{"formula": "AlGa3P4", "sg": "P-4m2", "xc": "PBEsol", "θ_D from elastic constants [K]": 451.4}
{"formula": "hexagonal diamond elemental silicon", "sg": "P63/mmc", "case": "shear strain of +0.75% between the [1-100] and [11-20] directions", "xc": "WC", "calculated minimum direct energy gap [eV]": 0.907, "experimental value": "unstrained Si (Fd-3m): smallest direct gap 3.4 eV (298 K, at Γ)"}
{"formula": "Na2PtH4", "sg": "I4/mmm", "case": "-1% biaxial strain in the (001) plane", "xc": "PBEsol", "lattice parameter a [Å]": 5.140, "lattice parameter c [Å]": 6.681, "D_calc [g/cm^3]": 4.611, "⟨d_NN⟩ [Å]": 1.884, "min. Na–1NN distance [Å]": 2.474, "longest Na bond length in the first coordination shell [Å]": 2.474, "experimental value": "unstrained Na2PtH4 (I4/mmm): a = 5.27, c = 6.8 Å (diffraction)"}
{"formula": "zinc-blende indium monophosphide", "case": "at p = 4 GPa", "xc": "PET-OMAD-S (machine-learned potential)", "aggregate compressional wave velocity V_P [km/s]": 4.953, "polycrystalline transverse sound velocity [km/s]": 2.436, "θ_D from elastic constants [K]": 282.1, "experimental value": "InP (F-43m) at ambient pressure: longitudinal speed of sound 5.16 km/s; InP (sphalerite, F-43m) at ambient pressure: Debye temperature 412 K (140 K, calorimetric, from heat capacity at the stated temperature); InP (zincblende, F-43m) at ambient pressure: transverse speed of sound 3.1 km/s (300 K)"}
{"formula": "zinc-blende ZnSe", "case": "at p = 1.5 GPa", "xc": "PBEsol", "lattice thermal conductivity at 300 K, averaged over x, y and z [W/m-K]": 21.82, "direction-averaged lattice contribution to the thermal conductivity at 300 K with every element isotopically pure [W/m-K]": 23.07, "experimental value": "ZnSe (F-43m) at ambient pressure: thermal conductivity 0.19 W/(cm K) (298 K)"}
{"formula": "GeHfNi", "sg": "F-43m", "xc": "PBEsol", "compression modulus [GPa]": 160}
{"formula": "wurtzite zinc monoxide", "sg": "P63mc", "xc": "PBE+D3(BJ)", "hole effective mass (harmonic mean over directions) [m0]": 0.436, "experimental value": "hole mass 0.59 m_e (wurtzite, single value)"}
{"formula": "Cu", "sg": "Fm-3m", "case": "at 4 GPa", "xc": "PBE", "mean atomic volume [Å³ per atom]": 11.7, "experimental value": "Cu (Fm-3m) at ambient pressure: volume 11.81 Å³/atom (diffraction)"}
{"formula": "zinc-blende GaSb", "sg": "F-43m", "case": "-1% biaxial strain in the (001) plane", "xc": "r2SCAN", "E_strain [meV/atom]": 1.582, "average in-plane normal stress (+ tensile, − compressive) [GPa]": -0.915}
{"formula": "As2Li2MgZn", "sg": "P-4m2", "xc": "PBEsol", "compression modulus [GPa]": 54}
{"formula": "AgAl2Ti", "sg": "P4/mmm", "xc": "PBEsol", "θ_D from elastic constants [K]": 401.0}
{"formula": "AgAl2Cu", "sg": "P2/m", "xc": "EAM (force field)", "remark": "doubtful: it relaxed to a cell whose proportions differ from the given one's by over 8%", "Hill shear modulus [GPa]": 39.60, "VRH Young's modulus [GPa]": 107.1, "Poisson's ratio (Hill)": 0.352, "aggregate compressional wave velocity V_P [km/s]": 5.385, "polycrystalline transverse sound velocity [km/s]": 2.570, "θ_D from elastic constants [K]": 344.4}
{"formula": "As2CaPd2", "sg": "I4/mmm", "case": "with the lattice vectors of SrPd2As2", "xc": "r2SCAN", "⟨d_NN⟩ [Å]": 2.706, "average Ca-site bond length (16 nearest neighbors) [Å]": 3.372}
{"formula": "NaCl-type lutetium monosulfide", "xc": "r2SCAN", "mean atomic volume [Å³ per atom]": 19.3, "experimental value": "volume 18.85 Å³/atom (diffraction)"}
{"formula": "wurtzite AlN", "sg": "P63mc", "xc": "PBE+D4", "mean atomic volume [Å³ per atom]": 10.4, "experimental value": "volume 10.43 Å³/atom (diffraction)"}
{"formula": "Hf3MoN4", "sg": "P-6m2", "case": "on the lattice of Hf3ZrN4", "xc": "PBEsol", "calculated band-gap energy [eV]": 0.00}
{"formula": "YCu", "sg": "Pm-3m", "case": "on the lattice of YAg", "xc": "LDA", "density of states within about 0.2 eV of the Fermi energy [states/eV per atom]": 0.622, "average electron speed at the Fermi level [10⁵ m/s]": 5.524}
{"formula": "Li2O", "sg": "Fm-3m", "case": "at 6 GPa", "xc": "PET-MAD-S 1.6 (machine-learned potential)", "lattice thermal conductivity at 300 K, averaged over x, y and z [W/m-K]": 41.87, "direction-averaged lattice contribution to the thermal conductivity at 300 K with every element isotopically pure [W/m-K]": 44.95}
{"formula": "fluorite-type SrCl2", "sg": "Fm-3m", "xc": "HSE06@PBE", "calculated minimum direct energy gap [eV]": 6.843, "experimental value": "band gap 7.5 eV"}
{"formula": "C2TaV", "sg": "P-6m2", "case": "with the lattice vectors of TaNbC2", "xc": "PBE", "net magnetic moment μ [Bohr magnetons per atom]": 0.26}
{"formula": "GaAlSb2", "sg": "P-4m2", "case": "-1.2% biaxial strain in the (001) plane", "xc": "LDA", "hole effective mass (harmonic mean over directions) [m0]": 0.073}
{"formula": "PPtY", "sg": "F-43m", "xc": "PBEsol", "remark": "without LO-TO splitting", "highest-frequency Γ mode without LO–TO splitting [1/cm]": 226}
{"formula": "GaN4ScY2", "sg": "R-3m", "case": "with the lattice vectors of ScIn2GaN4", "xc": "PBEsol", "⟨d_NN⟩ [Å]": 2.219, "average Y-site bond length (6 nearest neighbors) [Å]": 2.313}
{"formula": "RhRu5", "sg": "P-6m2", "xc": "r2SCAN", "density of states within about 0.2 eV of the Fermi energy [states/eV per atom]": 0.870, "direction-averaged ω_p [eV]": 7.932, "basal-plane Drude plasma energy ħω_p [eV]": 8.196, "bare c-axis plasma frequency ω_p,c [eV]": 7.374, "direction-averaged resistivity scaling figure of merit (ρ_0λ) [10⁻¹⁶ Ω m²]": 5.014, "resistivity–mean free path product in the basal plane [10⁻¹⁶ Ω m²]": 4.838}